First-principles data

VCl2 [C2/m] by r2SCAN+D3(BJ) -> lattice constant a 6.043 Å, lattice constant b 3.607 Å, lattice constant c 5.811 Å, density 3.195 g/cm³, mean distance to the nearest neighbour 2.472 Å, β of the conventional cell 91.11 °; vs measured: VCl2 (hexagonal, P-3m1): density 3.09 g/cm³
rhombohedral In2C3N6 [R-3c] by CAM-B3LYP -> theoretical band gap 6.25 eV
rhombohedral Sn4S7Se [R3m], at 3 GPa by SCAN -> theoretical smallest direct gap 1.156 eV
Mn3WB8 [Fmmm] by r²SCAN -> energy of formation -0.25 eV/atom
orthorhombic NbWPt2 [Pmmm] by AM05 -> theoretical band gap 0.00 eV
orthorhombic KRbZnSe2 [Ima2] by LDA -> mean electron mass 0.21 m_e
Li2ZnCl4 [P-42m] by HSE06 -> theoretical band gap 6.15 eV
tetragonal ZrHf2Mo [P4/mmm] by PET-OMat-S (machine-learned potential) -> energy of formation 0.01 eV/atom
tetragonal BaSr2Zn [P4/mmm] by OFR2 -> volume 42.1 Å³/atom
tetragonal ScPt6Al [P4/mmm] by BEEF-vdW -> energy of formation -0.84 eV/atom
tetragonal Fr2WOCl5 [I4mm] by PET-MAD-S 1.6 (machine-learned potential) (remark: without LO-TO splitting) -> top optical phonon 967 cm-1
orthorhombic In3GaP4 [Pmm2] by r²SCAN -> volume 24.3 Å³/atom
MgHfIrZn [F-43m], on the lattice of MgTiIrZn by optPBE-vdW -> lowest optical phonon at the zone centre (negative if imaginary) 125.6 cm⁻¹
In2CuAu [Amm2] by rev-vdW-DF2 -> density of states within about 0.2 eV of the Fermi level 0.325 states/eV per atom
tetragonal HgIn2Te4 [P-42m] by optB88-vdW -> volume 37.3 Å³/atom; vs measured: HgIn2Te4 (I-4): volume 33.81 Å³/atom (diffraction)
monoclinic GeSnO4 [Cc] by r2SCAN+D3(BJ) -> lowest optical phonon at the zone centre (negative if imaginary) 15.84 cm⁻¹, mean electronic relative permittivity 2.778, long-wavelength refractive index (mean over directions) 1.667
monoclinic Mg2CdSe3 [Cc] by r²SCAN -> static permittivity 7.6
FeNi4 [Immm], +1.5% biaxial strain in the (100) plane by HSE06 -> density of states within about 0.2 eV of the Fermi level 0.376 states/eV per atom, spin polarisation near the Fermi level -34.43 %, largest spin moment on one atom 3.372 μB, energy relative to the unstrained cell 5.126 meV/atom, mean in-plane stress, positive in tension 4.466 GPa
orthorhombic Ta3VWCr [Imm2] by SevenNet-0 (machine-learned potential) -> volume 16.1 Å³/atom
tetragonal HfTaAu [P4/nmm] by HSE12 -> theoretical band gap 0.00 eV
HfTi2VN4 [P3m1] by PBEsol -> theoretical band gap 0.00 eV
rock-salt BaO [Fm-3m], at 0.5 GPa by r²SCAN -> mean lattice thermal conductivity at 300 K 3.989 W/(m K), mean lattice thermal conductivity at 300 K with a single isotope of each element 3.996 W/(m K); vs measured: BaO (Fm-3m) at ambient pressure: thermal conductivity 3 W/(m K) (300 K, experimental value quoted from Landolt-Börnstein)
ScGaAl2N4 [P-42m] by PBEsol -> static permittivity 10.4
monoclinic Lu4Te5S [Pm] by PET-MAD-S 1.6 (machine-learned potential) -> shear modulus (Hill average) 20.76 GPa, Young's modulus (Hill average) 51.99 GPa, highest zone-centre vibration of the computed cell 253.0 cm⁻¹, energy of mixing from Lu2Te3 and Lu2S3 in the P21/m structure 6.947 meV/atom, Poisson's ratio (Hill average) 0.252, longitudinal speed of sound in a polycrystal 2.966 km/s
tetragonal PdAuAgIn [I-4m2] by r2SCAN+rVV10 -> volume 17.1 Å³/atom
cubic Cu3SbS4 [P-43m] by LDA -> density of states within about 0.2 eV of the Fermi level 0.271 states/eV per atom
cubic CaH2 [Fm-3m] by PET-OMAD-S (machine-learned potential) -> volume 12.7 Å³/atom; vs measured: CaH2 (Pnma): volume 11.98 Å³/atom (diffraction)
TiIrCo2 [P4/mmm] by PBEsol -> elastic constant C13 194.4 GPa, elastic constant C33 400.2 GPa, elastic constant C44 194.3 GPa, Drude plasma energy (mean over directions) 5.211 eV, Drude plasma energy (in the basal plane) 4.859 eV, Drude plasma energy (along c) 5.853 eV
orthorhombic TiRu2NiAl2 [Cmmm], at the lattice parameters of TiRu2RhAl2 by PET-OMat-S (machine-learned potential) (remark: without LO-TO splitting) -> top optical phonon 320 cm-1
cubic NaBaHgBi [F-43m] by r²SCAN -> density 7.019 g/cm³, mean distance to the nearest neighbour 3.525 Å, lattice constant a 8.140 Å, mean distance from the Na site to its 8 nearest neighbours 3.525 Å
cubic Cs2LiBiBr6 [Fm-3m] by PBEsol (remark: without LO-TO splitting) -> top optical phonon 213 cm-1
TaZnGa2 [P4/mmm] by r²SCAN -> density 10.48 g/cm³, mean distance to the nearest neighbour 2.771 Å, lattice constant a 3.980 Å, lattice constant c 3.857 Å, mean distance from the Ga site to its 12 nearest neighbours 2.786 Å